Simulation summary

Compound	Symmetry	Case	Method	Remark	Static relative permittivity	observed
PbFCl-type OSZr	-	uniaxial strain ∥ [110]: +3%	PBEsol	doubtful	22.7	-
GeO4Zr	Cmmm	uniaxial strain ∥ [010]: +1%	PBEsol	-	25.8	-
BiMg2Rb2Sb	P4mm	constrained to the K2Mg2SbBi lattice	PBE	doubtful	13.0	-
MgN2Si	P3m1	+0.5% equibiaxial strain in (0001)	PBE	-	9.8	unstrained MgN2Si (Pna21): static permittivity = 9.5 (powder)
C4Si3Sn	P-43m	-	PBEsol	-	11.6	-
Ga2AlPAs2	I-4m2	-3.6% biaxial strain in the (100) plane, other dimensions held	PBEsol	doubtful	12.4	-
matlockite-type SrFBr	P4/nmm	-2% uniaxial strain along [110]	PBE	-	9.5	-
petedunnite (CaZnSi2O6)	C2/c	-	r2SCAN	-	9.2	-
AlGa2N6Sc3	Cm	+0.8% equibiaxial strain in (100)	PBE	-	13.8	-
AlGaN3Sc	P3m1	-	PBE	-	43.9	-
CaHCl	P63/mmc	-	PBE	-	13.9	-
As2CaMg2	P-3m1	+1.6% (0001) biaxial strain, out-of-plane dimension fixed	PBEsol	-	16.6	-
ZrO2	Pca21	+1% biaxial strain in the (100) plane	PBEsol	-	27.2	ZrO2 (phase not stated): static permittivity = 25 (gate dielectric)
ZB InP	-	-	PBEsol	doubtful	15.1	static permittivity = 12.61 (zincblende, infrared reflectance oscillator fit)
CsF2Na	R-3m	-	PBEsol	-	9.6	-
MgO4Zn3	I-42m	-1.5% equibiaxial strain in (001)	PBE	doubtful	8.9	-